According to vdW-DF-C09, the (100) tetragonal CoLaSi surface (space group P4/nmm) (10.1 Å film) (remark: doubtful: it includes the strain energy of another functional's geometry) has a surface energy γ of 1.6 J m⁻².
At the PET-OMat-S (machine-learned potential) level, trigonal Al₂InCaAs (space group P3m1) (remark: without LO-TO splitting) shows a highest optical phonon frequency at Γ of 242 cm⁻¹.
According to LAK, the (110) cubic BeTe surface (space group F4̄3m) (6.0 Å film) (remark: doubtful: it includes the strain energy of another functional's geometry) has a surface energy γ of 0.5 J m⁻².
According to MACE-MPA-0 (machine-learned potential), AlIn2Ga3Sb6 (space group P31m) has a G_Hill of 22.97 GPa, a Hill Young's modulus E_H of 59.21 GPa, a maximum zone-centre vibrational frequency of the computational cell of 295.4 cm⁻¹, an InGaSb₂–AlGaSb₂ mixing energy (P3m1 endmembers as reference) of -3.683 meV/atom, a ν_H of 0.289 and an empirical Vickers hardness estimate of 3.468 GPa.
According to PBEsol, the (112̄0) trigonal Ga₂NP surface (space group P3m1) (7.1 Å film) has a theoretical band gap E_g of 1.0 eV.
According to PBEsol, a free-standing 2D crystal of MnCdBr₄ has an ionisation energy of 6.0 eV.
According to PBE, Cd replacing Cu (CdCu) in chalcopyrite GaCuTe₂ (under +1.6% of biaxial strain in the (001) plane, 1 in 8) has a length of lattice vector a of 6.193 angstrom, a c lattice constant of 12.21 angstrom, an average bond length at the dopant site (4 nearest neighbors) of 2.836 angstrom and a ΔV_atom/V_atom of 2.162 %.
According to PBEsol, the (112̄0) rhombohedral AlAgCu₂Li₄ surface (space group R3̄m) (6.4 Å film) has a mean nearest-neighbour distance of 2.484 angstrom, a slab thickness between the outermost nuclei of 4.868 angstrom and a min. internuclear distance of 2.322 angstrom.
At the r²SCAN level, trigonal Mo₂Nb₃TiC₃ (space group P3m1) shows a length of lattice vector a of 3.091 angstrom and a c lattice constant of 14.51 angstrom.
At the optB88-vdW level, the (101̄1) rhombohedral Al₂Li₃ surface (space group R3̄m) (11.1 Å film) shows an electronic DOS in a window of about ±0.2 eV centered on the Fermi energy of 0.310 states/eV per atom.
According to PBEsol, Cl substituting for S (site 1 of 2) in Cu2In2S3Se (space group C2) (1 in 12) has a length of lattice vector a of 12.58 angstrom, a b lattice parameter of 5.576 angstrom, a c lattice constant of 5.580 angstrom, an average bond length at the dopant site (4 nearest neighbors) of 2.688 angstrom and a ΔV_atom/V_atom of 1.992 %.
According to HSE06, the (110) tetragonal CrTiN₂ surface (space group P4/mmm) (6.2 Å film) has a theoretical band gap E_g of 0.0 eV.
According to PET-MAD-S 1.6 (machine-learned potential), a neutral Mo vacancy defect (VMo) in a sheet of MoTaSe₄ (36-atom cell, from the pure elements) has a defect formation enthalpy ΔH_f of 4.8 eV.
According to optB88-vdW, a neutral Si vacancy defect (VSi) (site 1 of 2) in monoclinic GeSi₂N₄ (space group P2₁/m) (28-atom cell) has a largest single-site spin moment (m_max) of 0.918 μB.
According to r²SCAN, a (001)-oriented slab of NaCl (about 14 Å thick, with Li for the outermost Na) has an EA of 1.7 eV.
At the PBE level, orthorhombic MoP₂ (space group Cmc2₁) shows a length of lattice vector a of 3.161 angstrom, a b lattice parameter of 11.22 angstrom, a c lattice constant of 5.005 angstrom, a crystallographic density D_x of 5.908 g/cm³, a mean nearest-neighbour distance of 2.277 angstrom and a min. internuclear distance of 2.173 angstrom. Measurements on it find a = 3.145, b = 11.184, c = 4.984 Å (X-ray powder diffraction, on the paper's own axes).
According to PET-OMat-S (machine-learned potential), the (001) surface of FeCo2 (space group I4/mmm) (15.9 Å film) has a surface energy γ of 2.7 J m⁻².
At the LDA level, In replacing Ge (InGe) in rhombohedral GeSb₂Se₄ (space group R3m) (1 in 4) (remark: doubtful: it includes the strain energy of another functional's geometry) shows a ΔE_sub of -0.4 eV.
According to PBE, Sn replacing Al (SnAl) in cubic AlFe (space group Pm3̄m) (1 in 16) has a ΔE_sub of 1.4 eV.
According to rev-vdW-DF2, rhombohedral CdSiSeTe₂ (space group R3m) has a length of lattice vector a of 3.836 angstrom, a c lattice constant of 30.84 angstrom, a crystallographic density D_x of 6.016 g/cm³, a mean nearest-neighbour distance of 2.783 angstrom and a mean interlayer spacing ⟨d⟩ of 10.28 angstrom.
At the PBEsol level, the (100) surface of TiPdSi2 (space group Pmn21) (5.9 Å film) shows a surface energy γ of 1.4 J m⁻².
According to RPBE, orthorhombic NbVTa₂O₁₀ (space group Amm2) (remark: doubtful) has a hole conductivity effective mass (directional harmonic mean) of 2.975 mₑ.
At the PBE level, monoclinic AlGa₃In₂P₆ (space group Pm) shows a mean bond length at the Ga site for 4-fold coordination of 2.412 angstrom and a mean bond length at the In site for 4-fold coordination of 2.540 angstrom.
At the EAM (force field) level, the (110) surface of CoNi2Cu2 (space group I4/mmm) (3.5 Å film) shows a surface energy γ of 1.8 J m⁻².
According to SevenNet-0 (machine-learned potential), tetragonal AgMg₂ (space group I4/mmm) has a G_Hill of 15.37 GPa, a Hill Young's modulus E_H of 41.99 GPa, a C11 of 63.05 GPa, a C12 of 46.29 GPa, a C13 of 48.10 GPa and a C33 of 58.03 GPa.
According to PBE, the (100) orthorhombic GeSe₂ surface (space group Fdd2) (9.8 Å film) has a mean nearest-neighbour distance of 2.372 angstrom, a slab thickness between the outermost nuclei of 8.581 angstrom and a min. internuclear distance of 2.289 angstrom.
According to PBEsol, monoclinic ordered Sn₀.₅Ge₀.₂₅Si₀.₂₅O₂ (space group P2/m) has a crystallographic density D_x of 6.222 g/cm³, a mean nearest-neighbour distance of 1.886 angstrom, a length of lattice vector a of 4.545 angstrom, a b lattice parameter of 3.006 angstrom, a c lattice constant of 9.106 angstrom and an interaxial angle β in the conventional cell of 91.22 deg.
At the LDA level, a sheet of SbGaSe2Te (space group C2/m) (2 layers) shows an EA of 5.0 eV.
According to PET-MAD-S 1.6 (machine-learned potential), the (100) tetragonal In₄CuAu surface (space group I422) (13.6 Å film) has a surface energy γ of 0.6 J m⁻².
At the MACE-MPA-0 (machine-learned potential) level, trigonal Nb₂MgPb₃O₉ (space group P3̄m1) shows a V/N of 14 Å^3/atom.
According to LDA, the (112̄0) rhombohedral InBP₂ surface (space group R3m) (7.4 Å film) (remark: doubtful: it includes the strain energy of another functional's geometry) has a surface energy γ of 0.4 J m⁻².
According to PET-OMat-S (machine-learned potential), monoclinic ordered PbSi₁.₅Ge₂.₅ (space group Cm) has a G_Hill of 30.06 GPa, a Hill Young's modulus E_H of 75.69 GPa, a maximum zone-centre vibrational frequency of the computational cell of 364.7 cm⁻¹, a ν_H of 0.259, a longitudinal sound velocity v_l (polycrystalline) of 4.092 km/s and a transverse acoustic velocity v_T in polycrystalline form of 2.334 km/s.